When Ta4NbC5 in R-3m is calculated with DFT-LDA, the average DOS within approximately ±0.2 eV of the Fermi level is 0.341 states/eV per atom.

We ran DFT-LDA on tetragonal Ba₂NiVO₆ in P4/mmm and found that its average DOS within approximately ±0.2 eV of the Fermi level is 0.460 states/eV per atom, its DOS spin polarization near E_F is -35.48 % and its highest spin magnetic moment among all atomic sites is 0.258 Bohr magnetons.

We ran r2SCAN meta-GGA on orthorhombic Pd₂GeSi in Pmn2₁ (+2% biaxial strain in the (100) plane) and found that its average DOS within approximately ±0.2 eV of the Fermi level is 0.248 states/eV per atom.

When cubic Ti₆IrAu in Pm-3 (+3% uniaxial strain along [001], other dimensions held) is calculated with GGA-PBE, the average DOS within approximately ±0.2 eV of the Fermi level is 1.272 states/eV per atom.

When tetragonal IrO₂ (iridium oxide) in P4₂/mnm (+1% uniaxial strain along [001]) is calculated with WC, the average DOS within approximately ±0.2 eV of the Fermi level is 0.479 states/eV per atom.

We ran GGA-PBE on IrCoAl2 in P4/mmm (+3.6% uniaxial strain along [001], other dimensions held) and found that its average DOS within approximately ±0.2 eV of the Fermi level is 0.328 states/eV per atom, its mean Fermi speed is 4.282 10⁵ m/s, its DOS spin polarization near E_F is 47.30 % and its highest spin magnetic moment among all atomic sites is 0.391 Bohr magnetons.

We ran RPBE on hexagonal SrZrSe₃ (strontium zirconium selenide) in P6₃/mmc (at 1.5 GPa) (remark: doubtful) and found that its average DOS within approximately ±0.2 eV of the Fermi level is 0.215 states/eV per atom.

We ran MS2 on trigonal Pt₆GeSi₂ in P31m (at 2 GPa) (remark: doubtful) and found that its average DOS within approximately ±0.2 eV of the Fermi level is 0.176 states/eV per atom.

When monoclinic NiAgCu₂ in P2₁/m (-2% biaxial strain in the (010) plane) is calculated with LDA+SOC, the average DOS within approximately ±0.2 eV of the Fermi level is 0.468 states/eV per atom.

We ran GGA-PBE on orthorhombic Fe₂CoCu in Cmmm and found that its average DOS within approximately ±0.2 eV of the Fermi level is 0.797 states/eV per atom, its mean Fermi speed is 3.109 10⁵ m/s, its DOS spin polarization near E_F is -50.97 % and its highest spin magnetic moment among all atomic sites is 2.581 Bohr magnetons.

We ran r2SCAN meta-GGA on trigonal Ti₃V₃C₄ in P3m1 and found that its average DOS within approximately ±0.2 eV of the Fermi level is 0.398 states/eV per atom, its DOS spin polarization near E_F is 25.38 % and its highest spin magnetic moment among all atomic sites is 0.711 Bohr magnetons.

We ran GGA-PBE on hexagonal NbTaSe₂Te₂ in P-6m2 and found that its average DOS within approximately ±0.2 eV of the Fermi level is 1.004 states/eV per atom.

When orthorhombic SrHg₂Si₂ in Imm2 is calculated with GGA-PBEsol, the average DOS within approximately ±0.2 eV of the Fermi level is 0.306 states/eV per atom.

When rhombohedral TaTi₄C₅ in R-3m (+1.5% biaxial strain in the (0001) plane) is calculated with r²SCAN+rVV10, the average DOS within approximately ±0.2 eV of the Fermi level is 0.205 states/eV per atom, the total energy per atom referenced to zero strain is 8.721 meV/atom and the average of the two in-plane principal stresses (tension taken as positive) is 8.958 GPa.

We ran r2SCAN meta-GGA on ZnGeN2 in P-6m2 and found that its average DOS within approximately ±0.2 eV of the Fermi level is 0.352 states/eV per atom and its mean Fermi speed is 3.454 10⁵ m/s.

We ran r2SCAN meta-GGA on Zr4TiC2N3 in I4/mmm and found that its average DOS within approximately ±0.2 eV of the Fermi level is 0.297 states/eV per atom.

When SnMoS4 in P3m1 (on the lattice of SnMoSe4) is calculated with vdW-DF (remark: doubtful), the average DOS within approximately ±0.2 eV of the Fermi level is 0.679 states/eV per atom.

When orthorhombic CsGaOSe in Pmm2 (at 4 GPa) is calculated with r²SCAN+D4, the average DOS within approximately ±0.2 eV of the Fermi level is 0.130 states/eV per atom.

We ran GGA-PBEsol on rhombohedral Cd₂AsF in R-3m (at 10 GPa) and found that its average DOS within approximately ±0.2 eV of the Fermi level is 0.061 states/eV per atom.

We ran PW91 on orthorhombic Co₃Ag in Pmmm and found that its average DOS within approximately ±0.2 eV of the Fermi level is 1.087 states/eV per atom, its mean Fermi speed is 2.787 10⁵ m/s, its DOS spin polarization near E_F is -71.87 % and its highest spin magnetic moment among all atomic sites is 1.702 Bohr magnetons.

When tetragonal Au₂PdIn in P4/mmm (-3% biaxial strain in the (001) plane, other dimensions held) is calculated with GGA-PBEsol, the average DOS within approximately ±0.2 eV of the Fermi level is 0.409 states/eV per atom, the mean Fermi speed is 7.228 10⁵ m/s, the total energy per atom referenced to zero strain is 34.17 meV/atom and the average of the two in-plane principal stresses (tension taken as positive) is -11.47 GPa.

When CaCu5-type lanthanum pentanickel in P6/mmm (-1.6% biaxial strain in the (0001) plane) is calculated with WC, the average DOS within approximately ±0.2 eV of the Fermi level is 1.042 states/eV per atom, the DOS spin polarization near E_F is -18.58 % and the highest spin magnetic moment among all atomic sites is 0.275 Bohr magnetons.

When YAgGe in P-62m is calculated with r2SCAN meta-GGA, the average DOS within approximately ±0.2 eV of the Fermi level is 0.103 states/eV per atom, the shear modulus (VRH average) is 56.57 GPa, the modulus of elasticity (Hill average) is 140.5 GPa, the elastic stiffness coefficient c11 is 157.0 GPa, the elastic stiffness coefficient c12 is 49.37 GPa and the elastic stiffness coefficient c13 is 61.00 GPa.

When SrIr2 in Fd-3m is calculated with TPSS, the average DOS within approximately ±0.2 eV of the Fermi level is 0.966 states/eV per atom.

We ran GGA-PBEsol on tetragonal CuNi in P4/mmm and found that its average DOS within approximately ±0.2 eV of the Fermi level is 0.965 states/eV per atom, its DOS spin polarization near E_F is -58.97 % and its highest spin magnetic moment among all atomic sites is 0.540 Bohr magnetons.

When orthorhombic LiNi₃Cu₃Sn in Amm2 (-0.8% biaxial strain in the (100) plane) is calculated with r2SCAN meta-GGA, the average DOS within approximately ±0.2 eV of the Fermi level is 0.467 states/eV per atom, the total energy per atom referenced to zero strain is 1.413 meV/atom and the average of the two in-plane principal stresses (tension taken as positive) is -2.254 GPa.

When tetragonal PbSn in I-4m2 is calculated with GGA-PBE, the average DOS within approximately ±0.2 eV of the Fermi level is 0.574 states/eV per atom and the mean Fermi speed is 11.65 10⁵ m/s.

We ran GGA-PBEsol on L12 Cu3Ag in Pm-3m (+1% biaxial strain in the (001) plane) and found that its average DOS within approximately ±0.2 eV of the Fermi level is 0.277 states/eV per atom, its total energy per atom referenced to zero strain is 1.054 meV/atom and its average of the two in-plane principal stresses (tension taken as positive) is 1.242 GPa.

We ran vdW-DF2 on trigonal Fe₃Co₂Ni in P-3m1 and found that its average DOS within approximately ±0.2 eV of the Fermi level is 1.206 states/eV per atom, its DOS spin polarization near E_F is -77.27 % and its highest spin magnetic moment among all atomic sites is 2.799 Bohr magnetons.

When CuReS2Se2 in P3m1 is calculated with RPBE, the average DOS within approximately ±0.2 eV of the Fermi level is 0.858 states/eV per atom.

When FeO in Fm-3m (+0.8% biaxial strain in the (111) plane) is calculated with r2SCAN meta-GGA, the average DOS within approximately ±0.2 eV of the Fermi level is 0.609 states/eV per atom, the mean Fermi speed is 3.178 10⁵ m/s, the DOS spin polarization near E_F is -99.89 %, the highest spin magnetic moment among all atomic sites is 3.679 Bohr magnetons, the total energy per atom referenced to zero strain is 0.820 meV/atom and the average of the two in-plane principal stresses (tension taken as positive) is 1.800 GPa. Experiment gives FeO (Fm-3m) an ordered moment of 4.03 μB (for Fe, for the composition Fe₀.₉₉O, at 8 K, by neutron diffraction, on a powder).

When trigonal Co₂NiSi₆ in P-3m1 (-1.5% biaxial strain in the (0001) plane) is calculated with r²SCAN+rVV10, the average DOS within approximately ±0.2 eV of the Fermi level is 0.201 states/eV per atom.